DFT results

DFT (r2SCAN) run on Y2Rh2Cd [P4/mbm, #127] finished: V/N = 20.9 Å^3/atom
r2SCAN+rVV10 run on Cd3In2Te5Cl2 [Pmma, #51] finished: V/N = 33.4 Å^3/atom
DFT (r2SCAN) run on NaScO2 [I41/amd, #141] finished: V/N = 11.3 Å^3/atom [lab value: NaScO2 (R-3m): volume 11.77 Å³/atom (diffraction)]
r2SCAN+D4 run on LiCd2BrCl4 [P3m1, #156] finished: V/N = 25.1 Å^3/atom
DFT (PBEsol) run on Li3Ru2CuSi2 [P-4m2] finished: V/N = 12.2 Å^3/atom
r2SCAN+rVV10 run on PtIrTe3 [R-3m] finished: V/N = 23.7 Å^3/atom
hybrid DFT (HSE06) run on NaN3 [Pmmn] finished: V/N = 14.1 Å^3/atom
DFT (r2SCAN) run on ZrBe [Cmcm, #63] finished: V/N = 16.3 Å^3/atom
DFT (r2SCAN) run on TlTa2Se4 [P-3m1, #164] finished: V/N = 23.1 Å^3/atom
DFT (r2SCAN) run on Ho2CBi [P63/mmc] finished: V/N = 22.2 Å^3/atom
r2SCAN+D4 run on LiBiSeS [Cmc21] finished: V/N = 24.6 Å^3/atom
DFT (PBEsol) run on YTi3B2 [P6/mmm, #191] finished: V/N = 15.0 Å^3/atom